First-principles data

According to PBE+D3(BJ), a sheet of Td-WSe<sub>2</sub> (1L) has a mean nearest-neighbour distance of 2.550 Å, a thickness t measured between outermost atomic centres of 3.788 Å, a unit cell dimension a of 3.264 Å and a b lattice parameter of 5.903 Å.

At the PBE level, a Zr<sub>4</sub>CAs<sub>4</sub>(100) slab (I4/mmm) (film 9.3 angstroms in thickness) shows an E<sub>vac</sub> − E<sub>CBM</sub> of 4.2 eV.

According to WC, Fe (Fm-3m) (remark: doubtful) has a D(E) averaged from about 0.4 eV below to about 0.4 eV above E<sub>F</sub> of 1.625 states/eV per atom.

At the PBE level, a neutral Cu interstitial (Cu<sub>i</sub>) in Sc<sub>2</sub>InGaO<sub>6</sub> (R3) (pure-element reservoirs, 40-atom supercell) (remark: doubtful: it includes the strain energy of another functional's geometry) shows a formation enthalpy of 5.0 eV.

According to r2SCAN, Hf<sub>2</sub>TiSnO<sub>8</sub> (P2) (remark: doubtful) has a directional harmonic mean hole mass ⟨1/m<sub>h</sub>*⟩⁻¹ of 4.078 m_0.

According to SevenNet-l3i5 (machine-learned potential), a neutral S-site vacancy (V<sub>S</sub>) (site 1 of 2) in ordered PbS<sub>0.6</sub>Se<sub>0.4</sub> (C2/m) (pure-element reservoirs, 30-atom supercell) has a formation enthalpy of 1.7 eV.

At the revPBE level, a RuNiGe<sub>2</sub>(001) slab (P2<sub>1</sub>) (film 9.5 angstroms in thickness) (remark: doubtful: it includes the strain energy of another functional's geometry) shows an E<sub>surf</sub> of 1.6 J/m^2.

According to PBEsol, a TiNbN<sub>2</sub>(001) slab (I4<sub>1</sub>/amd) (film 6.4 angstroms in thickness) has an E<sub>surf</sub> of 1.5 J/m^2.

According to r2SCAN, a neutral Y-site vacancy (V<sub>Y</sub>) in YRu<sub>3</sub>B<sub>2</sub> (P6/mmm) (supercell of 36 atoms) has a D(E) averaged from about 0.4 eV below to about 0.4 eV above E<sub>F</sub> of 0.786 states/eV per atom.

At the revPBE level, B at the Si position (B<sub>Si</sub>) (site 3 of 3) in Si<sub>3</sub>C (Imm2) (1 out of 24) shows a D(E) averaged from about 0.4 eV below to about 0.4 eV above E<sub>F</sub> of 0.131 states/eV per atom.

At the PBEsol level, In2Ga2AlP5 (R3m) shows an E<sub>form</sub> of -0.3 eV/atom.

At the HSEsol level, Se<sub>5</sub>S<sub>4</sub> (P1) (remark: doubtful: it includes the strain energy of another functional's geometry) shows a mixing enthalpy (reference states: Se and S, both in space group P3121) of 43.30 meV atom⁻¹.

At the HSE06@PBE level, an AlBN<sub>2</sub>(11-20) slab (P3m1) (film 7.1 angstroms in thickness) shows an E<sub>vac</sub> − E<sub>CBM</sub> of 2.2 eV.

At the PBE level, an A-type Lu<sub>2</sub>O<sub>3</sub>(0001) slab (film 17.3 angstroms in thickness) shows a valence band maximum below the vacuum level of 6.6 eV.

According to PBE, a Pt<sub>3</sub>Se<sub>4</sub>Te<sub>2</sub>(010) slab (C2/m) (film 7.7 angstroms in thickness) has a D(E) averaged from about 0.2 eV below to about 0.2 eV above E<sub>F</sub> of 0.505 states/eV per atom.

At the PET-OMat-S (machine-learned potential) level, neutral antisite W on the Se sublattice (W<sub>Se</sub>) (site 1 of 3) in TaWSSe<sub>3</sub> (P3m1) (pure-element reservoirs, 24-atom supercell) (remark: doubtful: it includes the strain energy of another functional's geometry) shows a formation enthalpy of 4.8 eV.

At the PBEsol level, trirutile-type MgTa<sub>2</sub>O<sub>6</sub> shows a volume of 11 Å^3/atom. Experimentally, it has a volume of 11.38 Å³/atom (diffraction).

At the PBEsol level, a D022 TaGa<sub>3</sub>(100) slab (film 3.8 angstroms in thickness) shows a mean nearest-neighbour distance of 2.602 Å, a film thickness (nucleus to nucleus) of 2.513 Å and a min. internuclear distance of 2.574 Å.

At the PW91 level, an ordered NaCl<sub>0.6</sub>I<sub>0.4</sub>(100) slab (C2/m) (film 6.1 angstroms in thickness) shows an E<sub>vac</sub> − E<sub>CBM</sub> of 2.3 eV.

According to revPBE, a sheet of InGaSSe (R3m) (2 layers) has an E<sub>vac</sub> − E<sub>CBM</sub> of 4.5 eV.

According to PBE, a sheet of ordered W<sub>0.25</sub>Mo<sub>0.75</sub>O<sub>3</sub> (Cm) (1L) (remark: doubtful) has an E<sub>vac</sub> − E<sub>CBM</sub> of 7.4 eV.

According to PBEsol, a neutral H interstitial in In4GaAlP6 (P1) (36-atom cell) has a largest displacement magnitude among host-lattice atoms of 0.500 Å.

At the PBEsol level, ThCr2Si2 (I4/mmm) shows a unit cell dimension a of 4.025 Å and a c-axis lattice parameter of 10.36 Å. When it is measured, a = 4.043, c = 10.577 Å (ThCr2Si2 type, X-ray diffraction).

At the PET-OMat-S (machine-learned potential) level, ullmannite NiSbS shows a volume of 18 Å^3/atom. When it is measured, the volume is 17.41 Å³/atom (diffraction).